scandium monotelluride (P6_3/mmc, no. 194), +1% axial strain in the [0001] direction
functional: r2SCAN
total energy per atom referenced to zero strain: 0.422 meV per atom
uniaxial normal stress (compression negative): 0.575 GPa

Ta2NbN3 (R32), +1.6% biaxial strain in the (10-10) plane, other dimensions held
functional: SevenNet-l3i5 (machine-learned potential)
remark: without LO-TO splitting
highest Γ-point phonon frequency: 536 cm⁻¹

GeSi5N8 (Pm, no. 6), -1.5% equibiaxial strain in (001)
functional: GFN1-xTB (tight binding)
calculated minimum vertical band gap: 4.181 eV

GaBNP (P3m1, no. 156), P = 10 GPa
functional: PBEsol
lowest zone-centre optic mode frequency (negative when imaginary): 147.8 cm⁻¹

AlIn4GaSe6, ultrathin sheet
functional: r2SCAN+D4
remark: doubtful
IP: 6.1 eV

Pb2TiSnO6 (P4/mmm), P4/mmm order with 67% unlike pairs
functional: PBEsol
relative energy E_rel (reference: Fm-3m ordering): 7.730 meV per atom

V2Sn3S8Se2 (P3m1, no. 156)
functional: PBE+D3(BJ)
a: 3.557 angstrom
length of lattice vector c: 28.36 angstrom
ρ: 4.661 g/cm3
mean NN distance: 2.517 angstrom
minimum first-shell coordination distance d_min of Sn: 2.550 angstrom
largest Sn–ligand distance in the first coordination shell: 2.664 angstrom

GaAlAsSb (R3m, no. 160)
functional: LDA
direction-averaged hole mass m_h (harmonic mean): 0.120 m_e
G_H: 37.99 GPa
E_Hill: 95.13 GPa
c11: 121.9 GPa
c12: 38.82 GPa

ZnCd3O4 (P-43m, no. 215), +0.75% axial strain in the [001] direction
functional: r2SCAN
atomic volume: 15 Å³ per atom

Ga2AlB3N6 (R3, no. 146), P = 6 GPa
functional: rev-vdW-DF2
electron effective mass m*: 0.34 m_e

RuPd (P4/mmm)
functional: PBEsol
ρ: 12.40 g/cm3
mean NN distance: 2.670 angstrom
a: 2.670 angstrom
length of lattice vector c: 3.897 angstrom
mean distance d_avg of the 12 nearest atoms from the Pd site: 2.699 angstrom

SnSi2Ge3 (Imm2, no. 44), +2.4% equibiaxial strain in (001)
functional: GFN1-xTB (tight binding)
atomic volume: 25 Å³ per atom

Nb2ZrSiO8 (Pmm2, no. 25)
functional: PBE
remark: doubtful: it includes the strain energy of another functional's geometry
ΔE_f: -2.5 eV per atom

half-Heusler MnPtSn
functional: SevenNet-0 (machine-learned potential)
atomic volume: 20 Å³ per atom
observed: volume = 20.48 Å³/atom (diffraction)

InLi3O2 (R-3m, no. 166), P = 7.5 GPa
functional: r2SCAN
calculated bandgap: 0.7 eV

PbSnSb2 (P-6m2)
functional: PET-MAD-S 1.6 (machine-learned potential)
atomic volume: 37 Å³ per atom